Calculated properties

| compound | space group | case | expt. | theory | remark | computed band gap [eV] |
|---|---|---|---|---|---|---|
| Sr2TiTaO6 | P4/mmm | - | - | DFT (PBE) | - | 0.00 |
| BaSrZr2O6 | Amm2 | - | - | hybrid DFT (HSE06) | - | 4.83 |
| W3MoSe4Te4 | Pmm2 | -3% uniaxial strain along [001] | - | GW (G0W0@PBE) | - | 1.01 |
| 3C-silicon carbide | - | - | band gap = 2.3 eV (β (cubic, 3C)) | rev-vdW-DF2 | - | 1.48 |
| rhombohedral Li2SbNbO6 | R3, No. 146 | - | - | revPBE | - | 2.70 |
| rhombohedral Ge2BiSbSe5 | R3m, No. 160 | (0001)-plane biaxial strain: +1% | - | hybrid DFT (HSE06) | doubtful: the gap is so narrow that the bands may be crossed or inverted | 0.12 |
| hexagonal SiO2 (silicon dioxide) | P6_222, No. 180 | +3% biaxial strain in (11-20), no Poisson relaxation | unstrained SiO2 (phase not stated): band gap = 9.0 eV (indirect) | hybrid DFT (HSE06) | - | 7.22 |
| trigonal NbS2 (niobium disulphide) | P-3m1, No. 164 | (0001)-plane biaxial strain: +1% | unstrained NbS2 (P63/mmc): band gap = 0 eV (a metal, no gap) | optB88-vdW | - | 0.00 |
| NaLuHf2O6 | Pmm2 | - | - | HSE06@PBE | - | 4.75 |
| rhombohedral InCuO2 | R-3m, No. 166 | cell parameters taken from LaCuO2 | - | DFT (PBE) | - | 0.00 |
| tetragonal NaAuF4 (sodium tetrafluoroaurate) | I4/mcm, No. 140 | (110)-plane biaxial strain: -1% | - | PBE0@PBE | - | 4.84 |
| trigonal Ga2AlAs3 | P3m1, No. 156 | - | - | DFT (r2SCAN) | - | 1.24 |